## CdGa2Sc3 [#123]
optB88-vdW results
calculated band gap: 0.00 eV

## Sr2Zn3Al [P-6m2]
PBEsol results
calculated band gap: 0.00 eV

## Ag2BeGeSeTe3 [#1], ε_biax = -1.5% in the (001) plane
PBEsol results
calculated band gap: 0.30 eV

## V5Si [Cmmm], at 3 GPa
PBEsol results
calculated band gap: 0.00 eV

## CsH2K4RbTe2 [#139], -3% uniaxial deformation along [110]
M08-SO results
calculated band gap: 4.65 eV

## kotulskite (palladium monotelluride), ε_biax = +2.4% in the (10-10) plane
sX-LDA results
calculated band gap: 0.00 eV
measured: unstrained PdTe (P63/mmc): band gap = 0 eV (a metal, no gap)

## wurtzite zinc monoselenide
GW (G0W0 from HSE06) results
calculated band gap: 2.97 eV
measured: band gap = 2.83 eV (wurtzite)

## Tl2ICl [Amm2], -1% biaxial strain in the (001) plane
HSE06 results
calculated band gap: 2.25 eV

## Co2NiAl [P4/mmm]
HSE03 results
calculated band gap: 0.00 eV

## AsK2PSr2 [#115], at the lattice parameters of K2Ba2AsP
WC results
calculated band gap: 0.82 eV

## TaGe [Pnma]
HSE06 results
calculated band gap: 0.00 eV

## Hg2MgTe3 [#44]
evGW0@r²SCAN results
calculated band gap: 1.11 eV